Mn4SeS3 (space group No. 215) / r2SCAN meta-GGA / largest site-resolved magnetic moment: 4.13 μ_B / magnetization: 0.00 T / energy change from FM to the most stable non-FM ordering: -182 meV per magnetic atom
Th2Co15Ni2 (space group R-3m) / r2SCAN meta-GGA / largest site-resolved magnetic moment: 1.84 μ_B / magnetization: 1.17 T / magnitude of the spin polarisation P at the Fermi energy: 68 % / energy change from FM to the most stable non-FM ordering: 157 meV per magnetic atom
BaDy2NiO5 (space group Pnma) / r2SCAN+U (remark: 4f moments left out) / largest site-resolved magnetic moment: 1.61 μ_B / magnetization: 0.00 T / energy change from FM to the most stable non-FM ordering: -2 meV per magnetic atom
Na2Fe3F8 (space group No. 160) / DFT (PBE) / largest site-resolved magnetic moment: 3.43 μ_B / magnetization: 0.00 T / energy change from FM to the most stable non-FM ordering: -4 meV per magnetic atom
BaFeSiO4 (space group No. 9) / r2SCAN+U / largest site-resolved magnetic moment: 3.28 μ_B / magnetization: 0.00 T / energy change from FM to the most stable non-FM ordering: -1 meV per magnetic atom
CuNi(TeO3)2 (space group P21/m) / HSE06 hybrid DFT / largest site-resolved magnetic moment: 1.70 μ_B / magnetization: 0.00 T / energy change from FM to the most stable non-FM ordering: -9 meV per magnetic atom
KCaCo4As4 (space group No. 123) / r2SCAN meta-GGA / largest site-resolved magnetic moment: 0.07 μ_B / magnitude of the spin polarisation P at the Fermi energy: 15 %
Tc2FeSi (space group No. 225) / DFT (PBE) / largest site-resolved magnetic moment: 2.33 μ_B / magnetization: 0.00 T / magnitude of the spin polarisation P at the Fermi energy: 0.0 % / energy change from FM to the most stable non-FM ordering: -18 meV per magnetic atom
MoMn3B4 (space group No. 25) / r2SCAN meta-GGA / largest site-resolved magnetic moment: 2.54 μ_B / magnetization: 1.13 T / magnitude of the spin polarisation P at the Fermi energy: 7 % / energy change from FM to the most stable non-FM ordering: 8 meV per magnetic atom
Na2Fe(CO3)2 (space group No. 148) / r2SCAN meta-GGA / largest site-resolved magnetic moment: 3.45 μ_B / magnetization: 0.00 T / energy change from FM to the most stable non-FM ordering: -10 meV per magnetic atom
Fe2CoSi (space group P4/nmm) / r2SCAN meta-GGA / largest site-resolved magnetic moment: 2.79 μ_B / magnetization: 1.52 T / magnitude of the spin polarisation P at the Fermi energy: 26 % / energy change from FM to the most stable non-FM ordering: 111.8 meV per magnetic atom [expt.: Fe2CoSi (F-43m): saturation moment per atom = 1.22 μB (polycrystal, 5 K, SQUID magnetometry at 5 T)]
ZrTiAs (space group Pnma) / r2SCAN meta-GGA (remark: the magnetic order is undecided) / largest site-resolved magnetic moment: 0.38 μ_B / magnetization: 0.00 T / magnitude of the spin polarisation P at the Fermi energy: 0.0 % / energy change from FM to the most stable non-FM ordering: -2 meV per magnetic atom
CoCrO3 (space group No. 161) / r2SCAN+rVV10 / largest site-resolved magnetic moment: 2.34 μ_B / magnetization: 0.78 T / energy change from FM to the most stable non-FM ordering: 17 meV per magnetic atom
α-MnSe (space group No. 225) / r2SCAN+rVV10 / largest site-resolved magnetic moment: 4.35 μ_B / magnetization: 0.00 T / energy change from FM to the most stable non-FM ordering: -100 meV per magnetic atom
BaCoAlO4 (space group No. 6) / r2SCAN+U / largest site-resolved magnetic moment: 2.82 μ_B / magnetization: 0.00 T / energy change from FM to the most stable non-FM ordering: -98 meV per magnetic atom
Li2Mn2O5 (space group No. 5) / r2SCAN+U / largest site-resolved magnetic moment: 2.65 μ_B / magnetization: 0.86 T / energy change from FM to the most stable non-FM ordering: 3 meV per magnetic atom
SmCoBi (space group F-43m) / r2SCAN meta-GGA (remark: 4f moments left out) / largest site-resolved magnetic moment: 1.46 μ_B / magnetization: 0.00 T / magnitude of the spin polarisation P at the Fermi energy: 0.0 % / energy change from FM to the most stable non-FM ordering: -26 meV per magnetic atom
U2PtC2 (space group No. 139) / DFT (PBEsol) (remark: the magnetic order is undecided) / largest site-resolved magnetic moment: 0.88 μ_B / magnetization: 0.37 T / magnitude of the spin polarisation P at the Fermi energy: 69 % / energy change from FM to the most stable non-FM ordering: 2 meV per magnetic atom
KPtF3 (space group No. 221) / r2SCAN meta-GGA / largest site-resolved magnetic moment: 1.04 μ_B / magnetization: 0.00 T / energy change from FM to the most stable non-FM ordering: -234 meV per magnetic atom
CoMnF6 (space group No. 2) / r2SCAN+U / largest site-resolved magnetic moment: 2.64 μ_B / magnetization: 0.00 T / energy change from FM to the most stable non-FM ordering: -2.7 meV per magnetic atom
CrReO4 (space group No. 109) / r2SCAN+U / largest site-resolved magnetic moment: 2.33 μ_B / magnetization: 0.19 T / magnitude of the spin polarisation P at the Fermi energy: 100 % / energy change from FM to the most stable non-FM ordering: -17 meV per magnetic atom [expt.: CrReO4 (C2/m): ordered moment = 1.91 μB (for Cr, 2 K, neutron powder diffraction)]
LiFeP2O7 (space group No. 4) / r2SCAN+U / largest site-resolved magnetic moment: 4.05 μ_B / magnetization: 0.00 T / energy change from FM to the most stable non-FM ordering: -12.7 meV per magnetic atom [expt.: ordered moment = 4.6 μB (for Fe, at 1.5 K)]
K2NaPuF6 (space group No. 225) / r2SCAN meta-GGA (remark: the magnetic order is undecided) / largest site-resolved magnetic moment: 4.33 μ_B / magnetization: 0.33 T / energy change from FM to the most stable non-FM ordering: 0.0 meV per magnetic atom
LaZrSb (space group No. 139) / r2SCAN meta-GGA / largest site-resolved magnetic moment: 0.21 μ_B / magnetization: 0.00 T / magnitude of the spin polarisation P at the Fermi energy: 0.0 % / energy change from FM to the most stable non-FM ordering: -6 meV per magnetic atom
VCl3 (space group P-1) / r2SCAN+U+rVV10 / largest site-resolved magnetic moment: 1.75 μ_B / magnetization: 0.00 T / energy change from FM to the most stable non-FM ordering: -2 meV per magnetic atom
CrS2 (space group No. 205) / DFT (PBE) / largest site-resolved magnetic moment: 2.24 μ_B / magnetization: 0.51 T / magnitude of the spin polarisation P at the Fermi energy: 42 % / energy change from FM to the most stable non-FM ordering: 67 meV per magnetic atom
Ba3MnFe2O9 (space group R3m) / r2SCAN meta-GGA / largest site-resolved magnetic moment: 3.56 μ_B / magnetization: 0.30 T / energy change from FM to the most stable non-FM ordering: -41 meV per magnetic atom
Tl2Fe3Mo2O11 (space group No. 5) / r2SCAN meta-GGA / largest site-resolved magnetic moment: 3.62 μ_B / magnetization: 0.14 T / magnitude of the spin polarisation P at the Fermi energy: 97 % / energy change from FM to the most stable non-FM ordering: -141.4 meV per magnetic atom
MnCrSe2Br (space group No. 62) / r2SCAN meta-GGA / largest site-resolved magnetic moment: 4.22 μ_B / magnetization: 0.83 T / magnitude of the spin polarisation P at the Fermi energy: 100 % / energy change from FM to the most stable non-FM ordering: 33.9 meV per magnetic atom
Ni9O10 (space group C2/m) / r2SCAN+U (remark: the magnetic order is undecided) / largest site-resolved magnetic moment: 1.67 μ_B / magnetization: 0.00 T / magnitude of the spin polarisation P at the Fermi energy: 100 % / energy change from FM to the most stable non-FM ordering: -63 meV per magnetic atom
Cu2(PO4)F (space group Fddd) / r2SCANh / largest site-resolved magnetic moment: 0.77 μ_B / magnetization: 0.00 T / energy change from FM to the most stable non-FM ordering: -5 meV per magnetic atom
Ca4Fe3CrO8 (space group P-42m) / r2SCAN meta-GGA / largest site-resolved magnetic moment: 3.30 μ_B / magnetization: 0.00 T / magnitude of the spin polarisation P at the Fermi energy: 77 % / energy change from FM to the most stable non-FM ordering: -112 meV per magnetic atom